Calculated properties

According to DFT-PBE, In1 S1 Se1 Tl1 in R3m, No. 160 (remark: without LO-TO splitting) has a highest zone-center phonon of 218 cm-1.
According to DFT-PBEsol, a 2D sheet of S1 Se1 W1 (remark: without LO-TO splitting) has a highest zone-center phonon of 406 cm-1.
According to SevenNet-0 (machine-learned potential), Ba2 F1 Sb1 in P4/mmm, No. 123 (remark: without LO-TO splitting) has a highest zone-center phonon of 137 cm-1.
According to DFT-PBEsol, cubic rhenium trioxide (+1% equibiaxial strain in (110)) (remark: without LO-TO splitting) has a highest zone-center phonon of 717 cm-1.
According to PET-OMAD-S+D3(BJ) (machine-learned potential), Mo2 Se3 Te1 in P3m1, No. 156 (-3% (0001) biaxial strain, out-of-plane dimension fixed) (remark: without LO-TO splitting) has a highest zone-center phonon of 364 cm-1.
At the SevenNet-0 (machine-learned potential) level, Zn3O4 in Fd-3m (remark: without LO-TO splitting) shows a highest zone-center phonon of 560 cm-1.
According to DFT-PBE, B20 CoSi in P213 (+1% uniaxial strain along [001]) (remark: without LO-TO splitting) has a highest zone-center phonon of 423 cm-1. Experiment gives unstrained CoSi (B20 cubic, P213) a highest zone-centre phonon of 423.4 cm⁻¹ (single crystal, 40 K, inelastic neutron scattering).
At the MACE-MPA-0 (machine-learned potential) level, Ge2 Pb1 Si1 in P3m1, No. 156 (remark: without LO-TO splitting) shows a highest zone-center phonon of 316 cm-1.
According to DFT-PBE, Al1 Ga1 N1 P1 in Pm, No. 6 (remark: without LO-TO splitting) has a highest zone-center phonon of 656 cm-1.
At the PET-OMat-S (machine-learned potential) level, tantalum tungsten oxide (TaWO5) in Pmma, No. 51 (remark: without LO-TO splitting) shows a highest zone-center phonon of 856 cm-1.
According to MACE-MPA-0 (machine-learned potential), TiMoAl4 in P2/c (remark: without LO-TO splitting) has a highest zone-center phonon of 310 cm-1.
At the DFT-PBE level, Mn1 O1 S1 Zn1 in P3m1, No. 156 (uniaxial [0001] strain of -0.75%) (remark: without LO-TO splitting) shows a highest zone-center phonon of 432 cm-1.
According to PBE+D3(BJ), CdI2-type magnesium chloride (remark: without LO-TO splitting) has a highest zone-center phonon of 347 cm-1.
At the DFT-r2SCAN level, zinc-blende AlP in F-43m (-0.8% uniaxial strain along [110]) (remark: without LO-TO splitting) shows a highest zone-center phonon of 442 cm-1. Measurements on unstrained AlP (zincblende, F-43m) find a zone-centre TO phonon of 54.5 meV.
According to SevenNet-l3i5 (machine-learned potential), strontium aluminum zirconium oxide (SrAl2ZrO6) in P4/mmm, No. 123 (remark: without LO-TO splitting) has a highest zone-center phonon of 874 cm-1.
At the MACE-MPA-0 (machine-learned potential) level, TiTaNbC3 in P3m1 (remark: without LO-TO splitting) shows a highest zone-center phonon of 651 cm-1.
According to DFT-PBEsol, Cl1 La1 Te1 in P4/nmm, No. 129 (uniaxial [110] strain of -3.6%) (remark: without LO-TO splitting) has a highest zone-center phonon of 269 cm-1.
At the DFT-PBE level, potassium lithium copper telluride (KLiCu2Te2) in P-3m1, No. 164 (remark: without LO-TO splitting) shows a highest zone-center phonon of 270 cm-1.
According to DFT-PBE, the Li-La compound Li3La in Fm-3m, No. 225 (remark: without LO-TO splitting) has a highest zone-center phonon of 275 cm-1.
At the PBE+D3(BJ) level, hafnium zirconium sulfide (HfZrS4) in P2/m, No. 10 (remark: without LO-TO splitting) shows a highest zone-center phonon of 327 cm-1.
At the Tersoff (force field) level, germanium in Cmcm, No. 63 (remark: without LO-TO splitting) shows a highest zone-center phonon of 319 cm-1. When Ge (Fd-3m) is measured, the highest zone-centre phonon is 301 cm⁻¹ (Raman spectroscopy).
At the MACE-MPA-0 (machine-learned potential) level, CuPt-ordered Ga2PAs (uniaxial [0001] strain of -1.5%) (remark: without LO-TO splitting) shows a highest zone-center phonon of 342 cm-1.
At the DFT-PBEsol level, cadmium zinc oxide (CdZnO2) in P3m1, No. 156 (fixed MgZnO2 cell) (remark: without LO-TO splitting) shows a highest zone-center phonon of 635 cm-1.
According to DFT-PBE, indium gallium antimonide (InGa3Sb4) in Amm2, No. 38 (remark: without LO-TO splitting) has a highest zone-center phonon of 199 cm-1.